Calculated properties

With HSE12, we obtain for a nanosheet of Mn2NiO8 an electron affinity of 6.27 eV.
With r2SCAN, we obtain for a (110)-oriented surface of NiSn6Bi (C2/m, monoclinic) (17.1 Å thick) a surface energy of 0.52 J/m².
With PET-OMat-S (machine-learned potential), we obtain for a (100)-oriented surface of EuGa2Al2 (I4/mmm, tetragonal) (4.2 Å thick) a surface energy of 0.83 J/m².
With r2SCAN, we obtain for Ti3PtSi4 (Pm, monoclinic) a lattice constant a of 4.918 Å, a lattice constant b of 3.711 Å and a lattice constant c of 6.457 Å.
With r2SCAN, we obtain for ordered AlP0.5As0.5 (P4/mmm, tetragonal) an elastic constant C33 of 170.9 GPa, an elastic constant C44 of 41.36 GPa, a Poisson's ratio (Hill average) of 0.296, a longitudinal speed of sound in a polycrystal of 6.460 km/s, a transverse speed of sound in a polycrystal of 3.474 km/s and an elastic Debye temperature of 448.2 K.
With HISS, we obtain for a (100)-oriented surface of HfV2P (Cmcm, orthorhombic) (8.3 Å thick) a density of states within about 0.2 eV of the Fermi level of 0.406 states/eV per atom.
With SG4, we obtain for Al6AsN5 (P31m, trigonal) an energy of formation of -1.07 eV per atom.
With r2SCAN, we obtain for a (001)-oriented surface of TiTa2W2Mo4 (C2/m, monoclinic) (13.4 Å thick) a work function of 4.67 eV.
With HSE06+D3(BJ), we obtain for W substituting for Mo (next to 5 Se and 1 Te) in NbMo3Se7Te (P1) (1 in 6) (remark: doubtful: it includes the strain energy of another functional's geometry) a substitution energy of 0.39 eV.
With HSE06, we obtain for a (100)-oriented surface of Fr2VOF5 (I4mm, tetragonal) (9.5 Å thick) an ionization potential of 8.68 eV.
With HSE06, we obtain for the (110) surface of Pb4GeSe5 (I4) (13.4 Å film) a theoretical smallest direct gap of 1.538 eV. In the lab, bulk Pb4GeSe5 (alloy, Fm-3m) shows a band gap of 0.35 eV (300 K).
Calculations on the (11-20) surface of RbZnP (P-6m2) (6.1 Å film) with PBEsol yield an ionization potential of 3.70 eV.
With r2SCAN, we obtain for Sb substituting for Te (next to 3 Hg and 1 Zn) in HgZnTe2 (Pmn21) (1 in 16) a lattice constant a of 4.455 Å, a lattice constant b of 8.957 Å, a lattice constant c of 6.353 Å, a mean distance from the doped site to its 4 nearest neighbours of 2.679 Å and a change in volume per atom of -0.310 %.
With optB88-vdW, we obtain for a neutral vacant Au site (next to 6 Bi and 2 Rh) in RhAu2Bi4 (C2/m, monoclinic) (28 atoms per supercell) a density of states within about 0.4 eV of the Fermi level of 0.502 states/eV per atom.
With MACE-MPA-0 (machine-learned potential), we obtain for U4Ir4GaSn (P4/m, tetragonal) a volume of 20.5 Å³ per atom.
Calculations on a Ge-for-In substitution (site 3 of 3) in ordered In0.75Ga0.25Se (Cm, monoclinic) (substituted fraction x = 1/12) with HSE06+D3(BJ) (remark: doubtful) yield a net spin moment of the cell of 0.000 μB and a largest spin moment on one atom of 0.000 μB.
Calculations on SrMoO4 (P21/c, monoclinic) with PBEsol yield a volume of 15.3 Å³ per atom. Measurements on SrMoO4 (I41/a) find a volume of 14.59 Å³/atom (diffraction).
With HSE06, we obtain for the (110) surface of Ru3B (Cmcm) (10.6 Å film) a work function of 4.41 eV.
Calculations on Y2MnNi3Ga4 (P-4m2, tetragonal) with PBEsol+DMFT yield a largest lasting moment of a d shell in the paramagnet of 3.230 μB and a largest instantaneous moment of a d shell of 3.453 μB.
With PBEsol, we obtain for a Sc-for-Y substitution in YCu2Ga2 (I4/mmm, tetragonal) (substituted fraction x = 1/5) a density of states within about 0.4 eV of the Fermi level of 0.492 states/eV per atom.
Calculations on a Ru-for-Rh substitution in Nb2Mn3Rh (P63/mmc, hexagonal) (substituted fraction x = 1/6) with r2SCAN yield a substitution energy of 0.35 eV.
With r²SCAN+D3(BJ)-ATM, we obtain for a (110)-oriented surface of Zr2N2O (C2/m, monoclinic) (11.7 Å thick) a theoretical smallest direct gap of 1.968 eV.
With LDA, we obtain for the (110) surface of HfPtCuIn (F-43m) (9.1 Å film) a work function of 4.25 eV.
Calculations on a S-for-As substitution (site 2 of 2) in Ba2GeAs2 (P21/c, monoclinic) (substituted fraction x = 1/16) with PBEsol yield a substitution energy of -0.83 eV.